PET-OMat-S (machine-learned potential) gives monoclinic SnSi₆C (space group Pm, #6) (-1.5% isotropic strain within the (100) plane) a volume per atom of 18.3 A^3/atom. LDA predicts that tetragonal Ti₄AgZn (space group P4/mmm, #123) has a volume per atom of 15.6 A^3/atom. B3PW91 predicts that rhombohedral KTlBa₂Br₆ (space group R3, #146) has a volume per atom of 44.3 A^3/atom. r²SCAN-L gives tetragonal barium zirconium oxide (BaZrO₃) (space group I4/mcm, #140) (-1.5% isotropic strain within the (001) plane) a volume per atom of 14.6 A^3/atom. In experiments on unstrained BaZrO3 (Pm-3m), the volume is 14.73 Å³/atom (diffraction). GFN1-xTB (tight binding) gives cubic AlB₃N₄ (space group P4̄3m, #215) a volume per atom of 7.2 A^3/atom. PBEsol predicts that orthorhombic dicalcium cuprate (Ca₂CuO₃) (space group Immm, #71) (under uniaxial strain of -1% in the [100] direction) has a volume per atom of 12.1 A^3/atom. In the lab, unstrained Ca2CuO3 (Immm) shows a volume of 12.56 Å³/atom (diffraction). r2SCAN gives tetragonal LaY₂TiO (space group P4/mmm, #123) a volume per atom of 23.0 A^3/atom. PET-OMat-S (machine-learned potential) predicts that trigonal Ba₂Zn₃ (space group P3̄m1, #164) has a volume per atom of 34.5 A^3/atom.